Calculated properties

Within PBEsol, Sn₃HgPb₂Se₆ [C2/m] (uniaxially strained by -2% along [010]) (remark: without LO-TO splitting) is found to have an ω_max(Γ) of 149 cm-1.
Measurements on unstrained Cu2ZnSnSe4 (I-4) find a highest zone-centre phonon of 236 cm⁻¹ (powder, Raman). Within r²SCAN, CZTSe (Cu₂ZnSnSe₄) [I4̄2m] ((110) in-plane biaxial strain of +2%, no out-of-plane cell relaxation) (remark: without LO-TO splitting) is found to have an ω_max(Γ) of 217 cm-1.